First-principles data

## tetragonal perovskite BaTiO₃
PBE results
unit cell dimension a: 3.996 Å
cell length c: 4.227 Å
crystal density: 5.736 g cm⁻³
avg. NN distance r_NN: 2.093 Å
expt.: a = 3.994, c = 4.038 Å (tetragonal perovskite, 298 K), density 6.02 g/cm³ (perovskite)

## SnGe3Si8 in P3m1, -2% uniaxial strain along [0001]
PBE results
unit cell dimension a: 3.993 Å
cell length c: 19.16 Å
crystal density: 3.524 g cm⁻³
avg. NN distance r_NN: 2.390 Å
shortest Sn nearest-neighbour distance: 2.510 Å
maximum first-shell bond length around tin: 2.577 Å

## MoSiC2 in P3m1
PBEsol results
unit cell dimension a: 3.097 Å
cell length c: 10.99 Å
crystal density: 5.388 g cm⁻³
avg. NN distance r_NN: 1.926 Å

## CsCrF₅ in Pmc2₁, #26
PBE+U results
unit cell dimension a: 5.710 Å
b-axis lattice constant: 8.161 Å
cell length c: 11.17 Å

## YInB₂N₄ in Cm, #8
PBE results
unit cell dimension a: 12.49 Å
b-axis lattice constant: 2.880 Å
cell length c: 6.498 Å
crystal density: 4.547 g cm⁻³
avg. NN distance r_NN: 1.685 Å
β (conventional cell): 118.4 deg

## AuNiO₂ in P4̄m2, #115
PBEsol results
unit cell dimension a: 2.918 Å
cell length c: 11.08 Å
crystal density: 10.12 g cm⁻³
avg. NN distance r_NN: 1.980 Å
shortest Au nearest-neighbour distance: 2.145 Å
maximum first-shell bond length around gold: 2.153 Å

## delta-WN
LDA results
unit cell dimension a: 2.827 Å
cell length c: 2.858 Å
crystal density: 16.61 g cm⁻³
avg. NN distance r_NN: 2.169 Å
minimum W–neighbor distance d_min: 2.169 Å
expt.: a = 2.893, c = 2.826 Å (simple hexagonal, 298 K), density 15940 kg/m³, or 15.94 g/cm³ (hexagonal)

## SnMgSiGeN₄ in Cm, #8, +2% (001) biaxial strain
r2SCAN results
unit cell dimension a: 8.956 Å
b-axis lattice constant: 5.600 Å
cell length c: 5.015 Å
crystal density: 4.779 g cm⁻³
avg. NN distance r_NN: 1.854 Å
shortest Mg nearest-neighbour distance: 2.083 Å

## titanite-type MnSi₂O₅, ferromagnetic order
PBEsol results
unit cell dimension a: 6.470 Å
b-axis lattice constant: 8.092 Å
cell length c: 6.636 Å
crystal density: 4.040 g cm⁻³
avg. NN distance r_NN: 1.709 Å
β (conventional cell): 115.3 deg
expt.: MnSi2O5 (C2/c): a = 6.332, b = 8.161, c = 6.583 Å (single crystal, 293 K, single-crystal X-ray diffraction, on the paper's own axes)

## TaSiC₂ in R3m, #160, -0.8% [11̄00] uniaxial strain
r2SCAN results
unit cell dimension a: 3.185 Å
cell length c: 16.62 Å
crystal density: 7.910 g cm⁻³
avg. NN distance r_NN: 1.955 Å
shortest Ta nearest-neighbour distance: 2.044 Å
maximum first-shell bond length around tantalum: 2.176 Å

## Ba₃Mo₂O₇ in I4/mmm, #139
PBEsol results
unit cell dimension a: 4.021 Å
cell length c: 21.25 Å
crystal density: 6.922 g cm⁻³
avg. NN distance r_NN: 2.189 Å
shortest Mo nearest-neighbour distance: 1.988 Å
maximum first-shell bond length around molybdenum: 2.034 Å

## BaSrTiSnO₆ in P4mm, #99
PBEsol results
unit cell dimension a: 4.027 Å
cell length c: 8.022 Å
crystal density: 6.222 g cm⁻³
avg. NN distance r_NN: 2.141 Å

## RbC₈ in P6/mmm, #191
PBE results
unit cell dimension a: 4.973 Å
crystal density: 2.414 g cm⁻³
avg. NN distance r_NN: 1.637 Å
shortest Rb nearest-neighbour distance: 3.250 Å
maximum first-shell bond length around rubidium: 3.250 Å

## TaCoAl in Cmmm, #65, P = 4.5 GPa
PBEsol results
unit cell dimension a: 3.769 Å
b-axis lattice constant: 11.81 Å
cell length c: 3.671 Å
crystal density: 10.85 g cm⁻³
avg. NN distance r_NN: 2.631 Å
shortest Al nearest-neighbour distance: 2.631 Å

## W₂MoO₉ in Cmmm, #65, P = 2.5 GPa
PBE results
unit cell dimension a: 7.421 Å
b-axis lattice constant: 12.82 Å
cell length c: 3.814 Å
crystal density: 5.559 g cm⁻³
avg. NN distance r_NN: 1.907 Å
shortest W nearest-neighbour distance: 1.907 Å

## WMoTe4 in P-6m2
rev-vdW-DF2 results
unit cell dimension a: 3.535 Å
cell length c: 14.09 Å
crystal density: 8.605 g cm⁻³
avg. NN distance r_NN: 2.734 Å
shortest W nearest-neighbour distance: 2.737 Å
maximum first-shell bond length around tungsten: 2.737 Å